With r2SCAN+SOC, we obtain for Ta₄AlC₃ MAX phase ((0001) in-plane biaxial strain of +2.4%) a calculated band gap of 0.00 eV. Measurements on unstrained Ta4AlC3 (β, P63/mmc) find a band gap of 0 eV (metallic, no gap).
Calculations on ordered Ga₀.₂₅Sc₀.₇₅N (space group Pmm2) (external pressure of 4 GPa) with hybrid DFT (HSE06) yield a calculated band gap of 2.22 eV.
With MS2, we obtain for an atomically thin sheet of CdPbO₂ (under an in-plane biaxial strain of +1%) a calculated band gap of 1.56 eV.
With DFT-PBE, we obtain for a sheet of Pb2SSe a calculated band gap of 1.44 eV.
With DFT (LDA), we obtain for CuRuPCl (space group Pmm2) a calculated band gap of 0.00 eV.
Calculations on SnGe5Si10 (space group P1) (-3.6% uniaxial strain along [010], other dimensions held) with GFN1-xTB (tight binding) (remark: doubtful: the gap is so narrow that the bands may be crossed or inverted) yield a calculated band gap of 0.02 eV.
With MS2, we obtain for InAl₂BP₄ (space group P3m1) (ε_[0001] = -0.75%, uniaxial) a calculated band gap of 0.61 eV.
Calculations on InGa₂Al₃N₆ (space group P31m) with HSE06@PBE yield a calculated band gap of 3.42 eV.
Calculations on Pd3P2S8 (space group P-3m1) (-1.5% biaxial strain in the (0001) plane, other dimensions held) with PBE0@PBE yield a calculated band gap of 3.21 eV. Measurements on unstrained Pd3P2S8 (P-3m1) find a band gap of 2.2 eV.
Calculations on Ta₂CrC₃ (space group Immm) ((001) in-plane biaxial strain of -2%) with DFT-PBEsol yield a calculated band gap of 0.00 eV.
Calculations on Sc3InN4 (space group Cmmm) with DFT-PBE yield a calculated band gap of 0.81 eV.
With r2SCAN+D4, we obtain for GaAl₃PSbAs₂ (space group Amm2) ((001) in-plane biaxial strain of +1.2%) a calculated band gap of 1.03 eV.
Calculations on NaBiS₂ (space group Cmmm) with HSE06@PBE yield a calculated band gap of 1.68 eV. In the lab, NaBiS2 (alloy, Fm-3m) shows a band gap of 1.4 eV (nanostructure, optical absorption).
Calculations on hexagonal graphite (C) with LDA (VWN) yield a calculated band gap of 0.00 eV. As measured, it has a band gap of 0.0 eV (graphite, 0 K).
With hybrid DFT (HSE06), we obtain for 2H-CuAlO2 (space group P63/mmc) a calculated band gap of 3.55 eV.
Calculations on SnSi₂O₆ (space group C222) with hybrid DFT (HSE06) yield a calculated band gap of 4.99 eV.
Calculations on Al₆P₅As (space group Cm) (cell parameters taken from Ga₆P₅As) with WC yield a calculated band gap of 0.42 eV.